Simulation summary

The (1 1 0) surface of Ga₂Cs₂Br₃Cl₃ (No. 42) (11.3-Å-thick slab) was studied in PBEsol, where its IP equals 5.52 eV.

The (11-20) surface of Al₃Ga₂P₄As (No. 160) (3.9-Å-thick slab) was studied in r2SCAN+rVV10, where its IP equals 6.00 eV.

Within PBEsol, the (0 0 1) surface of high-temperature clinoenstatite (magnesium metasilicate) (7.4-Å-thick slab) is found to have an IP of 5.93 eV.

Within LDA, the (10-10) surface of AlGaCu₂O₄ (No. 164) (7.6-Å-thick slab) is found to have an IP of 5.26 eV.

Within HSE06@PBE, a freestanding sheet of CdI2-type hafnium disulphide (2-layer) is found to have an IP of 6.86 eV.

Within PBEsol, the (0 0 1) surface of Al₄GeO₈ (No. 12) (7.6-Å-thick slab) is found to have an IP of 6.68 eV.

Within revPBE, the (001) surface of monoclinic LaTaO4 (P21/c) (11.5 Å film) is found to have an IP of 5.50 eV.

A freestanding sheet of Sn₄HfS₁₀ (No. 12) (2-layer) was studied in r2SCAN+rVV10 (remark: doubtful: the k-mesh, or the interpolation on it, may be too coarse), where its IP equals 6.98 eV.

Within PBE, the (11-20) surface of BeGeAs2 (P3m1) (7.6 Å film) is found to have an IP of 5.20 eV.

A freestanding sheet of Bi₃SbS₂Te₄ (No. 8) (2-layer) was studied in PBEsol+D3(BJ) (remark: doubtful), where its IP equals 4.77 eV.

Within PBE+D3, the (11-20) surface of MgGeN₂ (magnesium germanium nitride) (No. 156) (4.8-Å-thick slab) is found to have an IP of 5.04 eV.

A freestanding sheet of Ga₂TeSe was studied in PBE+D3(BJ) (remark: doubtful), where its IP equals 5.46 eV.

The (1 0 0) surface of AlAgLi₂N₂ (No. 31) (4.8-Å-thick slab) was studied in LDA (remark: doubtful: the cells may differ in a second way, such as a distortion that only some of them made, so their differences needn't come from the stated change), where its IP equals 3.68 eV.

Within r2SCAN, a freestanding sheet of rhombohedral molybdenum(IV) sulfide (4-layer) (remark: doubtful) is found to have an IP of 5.25 eV. In experiments on MoS2 (2H monolayer, P63/mmc), the ionisation energy is 6.02 eV (monolayer, UPS).

Within r2SCAN, the (11-20) surface of NbSiC₂ (No. 186) (6.4-Å-thick slab) is found to have an IP of 4.22 eV.

The (0001) surface of AlGaO₃ (No. 148) (13.4-Å-thick slab) was studied in HSE06@PBE, where its IP equals 7.89 eV.

The (11-20) surface of In2CS (P3m1) (5.7 Å film) was studied in PBEsol, where its IP equals 4.76 eV.

Within vdW-DF2, the (0 0 1) surface of karrooite (magnesium dititanate) (5.1-Å-thick slab) is found to have an IP of 6.12 eV.

Within LDA, the (1 1 0) surface of LiAsSe₂ (No. 12) (16.2-Å-thick slab) is found to have an IP of 5.24 eV.

Within TPSS, the (11-20) surface of Zn2SSe (R3m) (5.8 Å film) is found to have an IP of 5.82 eV.

Within r2SCAN+D3(BJ), a sheet of Sn3ZnO4 (Pmm2) (2 layers) (remark: doubtful) is found to have an IP of 4.07 eV.

The (0 1 0) surface of alpha-bismuth trioxide (8.1-Å-thick slab) was studied in PBEsol, where its IP equals 5.11 eV.

Within BLYP, the (11-20) surface of RhF₃ (rhodium trifluoride) (No. 167) (9.8-Å-thick slab) is found to have an IP of 6.64 eV.

Within r2SCAN, a freestanding sheet of Sn₆TeSSe₁₀ (remark: doubtful) is found to have an IP of 6.17 eV.

The (110) surface of AlScGaN3 (I4mm) (8.6 Å film) was studied in PW91, where its IP equals 4.22 eV.

Within HSE06@PBE, the (0 1 0) surface of Zn₂BeS₂Te (No. 44) (7.8-Å-thick slab) is found to have an IP of 5.37 eV.

Within PBE, the (100) surface of rutile SnO2 (P42/mnm) (12.1 Å film) is found to have an IP of 7.96 eV. In experiments on SnO2 (P42/mnm), the ionisation energy is 7.9 eV.

A sheet of orthorhombic GeS (Pnma) (2 layers) was studied in PBE, where its IP equals 4.74 eV. Experiment gives GeS (orthorhombic layered, Pnma) an ionisation energy of 5.74 eV (XPS).

Within HSE06@PBE, the (11-20) surface of Ag₂BrI (No. 160) (8.9-Å-thick slab) is found to have an IP of 6.73 eV.

Within PBE, the (0001) surface of trigonal Te (P3121) (6.0 Å film) is found to have an IP of 5.59 eV. When Te (P3121) is measured, the ionisation energy is 4.9 eV (photoemission threshold).

A freestanding sheet of Ti₂S₃Se (No. 8) (3-layer) was studied in PBE+rVV10L (remark: doubtful), where its IP equals 6.02 eV.

The (1 1 0) surface of chalcopyrite lithium indium telluride (11.5-Å-thick slab) was studied in PBE, where its IP equals 5.61 eV.